Computed values

DFT-r2SCAN run on Rb₄TlH₅ (space group R3̄m) finished: volume = 25 Å³/atom
PET-OMAD-S (machine-learned potential) run on Ge₃Si₂C (space group P3m1), -3% strain applied along the [0001] axis finished: volume = 18 Å³/atom
DFT (LDA) run on HgSe (space group I4̄3m) finished: volume = 36 Å³/atom; vs expt.: HgSe (F-43m): volume 28.15 Å³/atom (diffraction)
r²SCAN+D3(BJ) run on HfTe₂I₂ (space group P1̄) finished: volume = 35 Å³/atom